[r2SCAN] Au2InPd in P4/mmm: unit-cell parameter a = 4.077 Å, unit cell dimension c = 4.201 Å
[PBEsol] Cl5CsPb2 in Immm: bulk modulus K = 25 GPa [measured: Cl5CsPb2 (tetragonal layered, I4/mcm): bulk modulus = 13.1 GPa (single crystal, 300 K, high-pressure single-crystal X-ray diffraction)]